Computed values

compound	symmetry	case	experimental value	theory	mean atomic volume [Å³ per atom]
ordered In0.25Ga0.5Al0.25Sb0.5As0.5	Cm	-	-	PBE0+SOC	27.2
Pb5SeTe4	R-3m	-	-	SevenNet-0 (machine-learned potential)	34.3
calcium monoselenide	P63/mmc	-	-	DFT-LDA	29.8
PtSbTe	Pmn21	-	-	BLYP	27.5
ordered Hf0.5Ti0.5SnS2Se2	P1	-	-	HSE06+D3(BJ)	22.4
Ba2ZnWO6	Fm-3m	+1.2% biaxial strain in the (110) plane	unstrained Ba2ZnWO6 (Fm-3m): volume = 13.37 Å³/atom (diffraction)	PET-OMAD-S (machine-learned potential)	13.5
ordered In1.5Al0.5NSb	Pm	-	-	HSE12s	20.6
Na2MgSiS4	I-42m	-	-	MACE-MPA-0 (machine-learned potential)	20.7